Sc5Ag4Cd (space group P4/mmm, No. 123) by GGA-PBEsol -> density of states within about 0.2 eV of the Fermi level 0.906 states/eV per atom
RuRhNiIr (space group Cmm2, No. 35) by r²SCAN -> formation energy 0.36 eV per atom
IrNi5CuAu (space group Immm, No. 71) by r²SCAN (remark: doubtful) -> net magnetic moment 0.50 μB per atom
NaMnPO5 (space group P-1, No. 2), sheared by +1.5% between the [001] and [010] axes by PBEsol+DMFT -> largest lasting moment of a d shell in the paramagnet 2.884 μB, largest instantaneous moment of a d shell 3.083 μB
BaSrAu2S2F2 (space group P4mm) by HSE -> computed band gap 1.40 eV
Cu3AgHf2S4Se2 (space group P1, No. 1) by TASK -> computed smallest direct gap 1.291 eV
SrMgAl3 (space group I-4m2, No. 119) by GGA-PBEsol -> volume 23.1 Å³ per atom
YMnFeGe2 (space group I-4m2, No. 119), biaxial ε∥ = -0.75%, (001) plane by GGA-PBEsol -> net magnetic moment 0.62 μB per atom
C8H7NO2 (space group P21), at 1 GPa by G0W0+BSE -> binding energy of the lowest direct exciton 2.282 eV, energy of the lowest bright exciton 3.668 eV
ZrMnGe (space group I4/mmm, No. 139), uniaxially strained by +2.25% along [001], zero transverse strain by SCAN -> net magnetic moment 0.84 μB per atom
Mn2IrCo2CuAl2 (space group Fmm2) by GGA-PBEsol -> formation energy -0.33 eV per atom
C3NH5Br, sheet by rVV10 -> computed smallest direct gap 3.904 eV
AgRuNi2C (space group P4/mmm, No. 123) by r²SCAN -> computed band gap 0.00 eV
PdAuAg2Sn6 (space group P2, No. 3), under uniaxial strain of +1.6% in the [100] direction by r²SCAN (remark: doubtful) -> longest distance from Sn to its first shell of neighbours 3.517 Å
Sc2ZrTaN4 (space group P2/m, No. 10), uniaxially strained by +2.25% along [001], zero transverse strain by r²SCAN -> density of states within about 0.2 eV of the Fermi level 0.274 states/eV per atom, energy relative to the unstrained cell 7.801 meV/atom, uniaxial stress, positive in tension 9.997 GPa
Rh5Zn4Al (space group P4/mmm) by PET-OMAD-S (machine-learned potential) -> volume 13.1 Å³ per atom
CrB-type NbB (space group Cmcm) by GGA-PBEsol -> volume 11.2 Å³ per atom [lab value: volume = 11.39 Å³/atom (diffraction)]
TlGeBiI6 (space group P312) by GGA-PBEsol -> lowest optical phonon at the zone centre (negative if imaginary) 12.92 cm⁻¹, mean electronic relative permittivity 6.812, long-wavelength refractive index (mean over directions) 2.610
Si2C3 (space group Imma, No. 74), biaxial ε∥ = +2.4%, (010) plane by MS1 -> computed band gap 0.00 eV
Li6PO5I (space group F-43m, No. 216), biaxial ε∥ = +1%, (001) plane by DD-PBE0 -> computed smallest direct gap 8.228 eV
MnPd4 (space group P-1, No. 2) by DFT-LDA -> net magnetic moment 0.00 μB per atom
CaRu2BSi2 (space group P4/mmm) by MVS -> density of states within about 0.2 eV of the Fermi level 0.301 states/eV per atom
Pt2AgCu3 (space group P4/mmm) by GGA-PBEsol (remark: without LO-TO splitting) -> highest zone-center phonon frequency 234 cm⁻¹
Ti2Pt2In (space group P4/mbm, No. 127) by DFT-LDA -> density of states within about 0.2 eV of the Fermi level 0.833 states/eV per atom